DFT results

When cubic Ga$_{5}$O$_{12}$Sc$_{3}$ in Ia$\bar{3}$d is calculated with G₀W₀@r²SCAN, the minimum direct G0W0 band gap (r2SCAN starting point) is 6.29 eV and the difference between the direct and fundamental band gaps (G0W0 from r2SCAN) is 0.00 eV.

We ran G₀W₀@r²SCAN on monoclinic Cl$_{3}$Y$_{2}$ in C2/m (start: r²SCAN) and found that its minimum direct G0W0 band gap (r2SCAN starting point) is 1.65 eV and its difference between the direct and fundamental band gaps (G0W0 from r2SCAN) is 0.15 eV. In experiments on Cl3Y2 (C2/m), the optical gap is 1.14 eV (at room temperature, from optical reflectance, on a pressed powder).

When zinc blende InP in F$\bar{4}$3m is calculated with G₀W₀@r²SCAN, the minimum direct G0W0 band gap (r2SCAN starting point) is 1.39 eV and the difference between the direct and fundamental band gaps (G0W0 from r2SCAN) is 0.00 eV. Experiment gives InP (F-43m) a band gap of 1.34 eV (298 K).

We ran G₀W₀@r²SCAN on monoclinic Ca$_{3}$I$_{8}$K$_{2}$ in C2/m and found that its minimum direct G0W0 band gap (r2SCAN starting point) is 6.49 eV and its difference between the direct and fundamental band gaps (G0W0 from r2SCAN) is 0.04 eV.

When BaSbO3 in Fm-3m is calculated with G₀W₀@r²SCAN, the minimum direct G0W0 band gap (r2SCAN starting point) is 3.01 eV and the difference between the direct and fundamental band gaps (G0W0 from r2SCAN) is 1.31 eV. In experiments on it, the smallest direct gap is 2.54 eV (breathing-distorted cubic perovskite, powder, 300 K, diffuse reflectance spectroscopy).

When monoclinic O$_{5}$Sc$_{2}$Sr$_{2}$ in C2/m is calculated with G₀W₀@r²SCAN, the minimum direct G0W0 band gap (r2SCAN starting point) is 5.86 eV and the difference between the direct and fundamental band gaps (G0W0 from r2SCAN) is 0.06 eV.

When TmCoO3 in Pnma is calculated with G₀W₀@r²SCAN (remark: 4f levels left out), the minimum direct G0W0 band gap (r2SCAN starting point) is 1.73 eV and the difference between the direct and fundamental band gaps (G0W0 from r2SCAN) is 0.00 eV.

When cubic Mg$_{2}$Si (start: r²SCAN) is calculated with G₀W₀@r²SCAN, the minimum direct G0W0 band gap (r2SCAN starting point) is 2.71 eV and the difference between the direct and fundamental band gaps (G0W0 from r2SCAN) is 1.88 eV. In experiments on it, the smallest direct gap is 2.17 eV (roughly, at 77 K, by reflectivity).

We ran G₀W₀@r²SCAN on AgInSiSe4 in I-4 and found that its minimum direct G0W0 band gap (r2SCAN starting point) is 2.75 eV and its difference between the direct and fundamental band gaps (G0W0 from r2SCAN) is 0.21 eV.

We ran G₀W₀@r²SCAN on C-type Lu$_{2}$O$_{3}$ and found that its minimum direct G0W0 band gap (r2SCAN starting point) is 5.91 eV and its difference between the direct and fundamental band gaps (G0W0 from r2SCAN) is 0.00 eV. Measurements on it find a band gap of 5.79 eV (optical spectra).

When monoclinic Bi$_{4}$O$_{17}$Sr$_{8}$ in Cm is calculated with G₀W₀@r²SCAN, the minimum direct G0W0 band gap (r2SCAN starting point) is 2.56 eV and the difference between the direct and fundamental band gaps (G0W0 from r2SCAN) is 0.21 eV.

When monoclinic As$_{2}$Cd$_{2}$O$_{7}$ in C2/c is calculated with G₀W₀@r²SCAN, the minimum direct G0W0 band gap (r2SCAN starting point) is 4.80 eV and the difference between the direct and fundamental band gaps (G0W0 from r2SCAN) is 0.28 eV.

When orthorhombic FeSi$_{2}$ in Cmce (start: r²SCAN) is calculated with G₀W₀@r²SCAN, the minimum direct G0W0 band gap (r2SCAN starting point) is 1.07 eV and the difference between the direct and fundamental band gaps (G0W0 from r2SCAN) is 0.05 eV. In experiments on it, the smallest direct gap is 0.87 eV (β, 298 K, optical measurements).

When rhombohedral ordered Mg$_{0.8}$Hg$_{0.2}$S in R3m is calculated with G₀W₀@r²SCAN, the minimum direct G0W0 band gap (r2SCAN starting point) is 2.69 eV and the difference between the direct and fundamental band gaps (G0W0 from r2SCAN) is 0.00 eV.

We ran G₀W₀@r²SCAN on monoclinic Br$_{8}$Cs$_{2}$Sr$_{3}$ in C2/m and found that its minimum direct G0W0 band gap (r2SCAN starting point) is 7.59 eV and its difference between the direct and fundamental band gaps (G0W0 from r2SCAN) is 0.13 eV.

We ran G₀W₀@r²SCAN on corundum (Al$_{2}$O$_{3}$) and found that its minimum direct G0W0 band gap (r2SCAN starting point) is 9.64 eV and its difference between the direct and fundamental band gaps (G0W0 from r2SCAN) is 0.00 eV. Experimentally, it has a band gap of 8.8 eV (α, 300 K).